{"formula": "gurimite (Ba3V2O8)", "case": "+1.5% uniaxial strain along [1-100]", "lab value": "unstrained Ba3V2O8 (R-3m): volume = 15.79 Å³/atom (diffraction)", "xc": "PBEsol", "atomic volume [Å^3/atom]": 15.6}
{"formula": "orthorhombic CuZnVO4", "sg": "Cmcm", "xc": "r2SCAN+D3(BJ)", "max. Γ phonon freq. (computed cell) [cm⁻¹]": 835.7}
{"formula": "orthorhombic Au4AgSn3", "sg": "Pmm2", "case": "+2% uniaxial strain along [001]", "xc": "r2SCAN", "atomic volume [Å^3/atom]": 22.3}
{"formula": "Ti3TaAl4", "sg": "C2", "xc": "MACE-MPA-0 (machine-learned potential)", "lowest zone-center optical phonon frequency (negative if imaginary) [cm⁻¹]": 99.66}
{"formula": "cubic BaAgZn2", "sg": "Fm-3m", "case": "on the lattice of BaMgZn2", "xc": "MN15-L", "density of states within about 0.2 eV of the Fermi energy [states/eV per atom]": 0.921, "avg. Fermi velocity vF [10⁵ m/s]": 4.034}
{"formula": "trigonal Zr2CN4", "sg": "P-3m1", "xc": "LDA", "calculated direct gap Eg,dir [eV]": 2.263}
{"formula": "tetragonal Nb2MoCo", "sg": "P4/mmm", "xc": "PBEsol+SOC", "magnetization M [μB/atom]": 0.22}
{"formula": "BaRu2BGe2", "sg": "P4/mmm", "xc": "PBEsol", "heat of formation [eV atom⁻¹]": -0.43}
{"formula": "monoclinic CsK3Au2Sb2", "sg": "Pm", "xc": "TASK", "remark": "doubtful", "reciprocal of the direction-averaged inverse hole effective mass [m_e]": 3.223}
{"formula": "VIr5", "sg": "P4/mmm", "case": "on the lattice of VPt5", "xc": "r2SCAN+rVV10", "density of states within about 0.2 eV of the Fermi energy [states/eV per atom]": 0.920}
{"formula": "tetragonal Mg4AuSn", "sg": "I422", "xc": "r2SCAN", "lowest zone-center optical phonon frequency (negative if imaginary) [cm⁻¹]": 69.91}
{"formula": "SnC", "sg": "P42/mnm", "xc": "r2SCAN", "calculated direct gap Eg,dir [eV]": 1.247}
{"formula": "Heusler FeCo2In", "xc": "HSE06", "magnetization M [μB/atom]": 1.66}
{"formula": "rhombohedral La2PtAu", "sg": "R3m", "xc": "PBEsol", "atomic volume [Å^3/atom]": 27.6}
{"formula": "cubic Sc2AuCu", "sg": "Fm-3m", "xc": "LDA (VWN)", "density of states within about 0.2 eV of the Fermi energy [states/eV per atom]": 0.738, "avg. Fermi velocity vF [10⁵ m/s]": 3.887}
{"formula": "YSi2TaO8", "sg": "I-4", "xc": "PBEsol", "single-crystal elastic constant C13 [GPa]": 147.4, "single-crystal elastic constant C33 [GPa]": 314.3, "single-crystal elastic constant C44 [GPa]": 84.71, "Poisson's ratio (Voigt–Reuss–Hill average)": 0.305, "longitudinal wave velocity of the polycrystalline aggregate [km s⁻¹]": 7.636, "transverse wave speed cT in a polycrystalline solid [km s⁻¹]": 4.044}
{"formula": "tetragonal Au2AgPd2Sn", "sg": "P-4m2", "xc": "PET-OMat-S (machine-learned potential)", "lowest zone-center optical phonon frequency (negative if imaginary) [cm⁻¹]": 54.52}
{"formula": "hexagonal Fe3GaSi2", "sg": "P6/mmm", "case": "+0.8% biaxial strain in the (0001) plane", "xc": "PET-OMat-S (machine-learned potential)", "max. Γ phonon freq. (computed cell) [cm⁻¹]": 444.1, "elastic strain energy [meV atom⁻¹]": 2.387, "mean in-plane normal stress in the tension-positive convention [GPa]": 3.427}
{"formula": "RbZnI3", "sg": "Cmc21", "xc": "r2SCAN", "effective mass of electrons [m_e]": 0.36}
{"formula": "tetragonal Co2VSi2", "sg": "I4/mmm", "xc": "HSE12s", "remark": "without LO-TO splitting", "top zone-centre optical mode [cm⁻¹]": 579}
{"formula": "orthorhombic TiNbPtAl3", "sg": "Amm2", "xc": "r2SCAN", "density ρ [g cm⁻³]": 7.394, "mean nearest-neighbour (NN) spacing [Å]": 2.694, "cell length a [Å]": 4.039, "unit-cell edge length b [Å]": 3.821, "c lattice constant [Å]": 12.13, "avg. NN distance at the Nb site (12 neighbors) [Å]": 2.849}
{"formula": "monoclinic Cu2SiTe3", "sg": "Cm", "xc": "r2SCAN", "atomic volume [Å^3/atom]": 26.0}
{"formula": "B33 NiTi", "sg": "Cmcm", "lab value": "NiTi (phase not stated): band gap = 0 eV (metallic, no gap)", "xc": "HSEsol", "calculated band-gap energy [eV]": 0.00}
{"formula": "rhombohedral Li2MgZnN2", "sg": "R3m", "xc": "PBEsol", "remark": "without LO-TO splitting", "top zone-centre optical mode [cm⁻¹]": 552}